First-principles data

According to r²SCAN, a neutral Ga vacancy in V3Ga2N2 [P-6m2] has a change in net magnetic moment per vacancy of 1.14 μ_B.

At the r²SCAN level, Mg2Ir5BeB2 [P4/mbm] shows a magnetization M of 0.00 μB per atom.

At the r2SCAN+rVV10 level, BaHf(BO3)2 [R-3] shows a mean atomic volume of 12.8 Å³/atom. In the lab, BaHf(BO3)2 (R3c) shows a volume of 13.00 Å³/atom (295 K, diffraction).

According to r²SCAN, Mg2TlSn2As5 [P1] has a magnetization M of 0.00 μB per atom.

At the r²SCAN level, MgNi3Cu2 [R3m] shows a shear modulus of elasticity of 67 GPa and an E of 175 GPa.

At the r²SCAN level, SrSnN2 [P4/nmm] shows a mean atomic volume of 16.6 Å³/atom.

According to HSE, RuOsP4 [P2/m] has a calculated direct gap Eg^dir of 1.82 eV and a calculated band gap including spin-orbit coupling of 1.19 eV.

At the HSE level, Ru2ZrGe [Fm-3m] shows a mean atomic volume of 15.0 Å³/atom.

At the r2SCAN (on a learned potential's structures, which DFT didn't relax again where its forces were small, with any size correction from that potential's own relaxations) level, Ba8Zr3Sb4O24 [Cmmm] (ion: Cu, by: interstitial, directions: 1) shows a migration energy Em of Cu_i along the easiest route of 3.31 eV.

At the r²SCAN level, ordered Na0.5Li0.5MgSbO4 [I-4] shows a mean atomic volume of 11.7 Å³/atom.

According to HSE, TiNb(PO4)3 [R3c] has a formation energy per atom of -2.63 eV/atom.

At the r²SCAN level, a (112) slab of Ni5AlP [P4/mmm] (ISPIN = 1) shows an electron work function of 4.92 eV.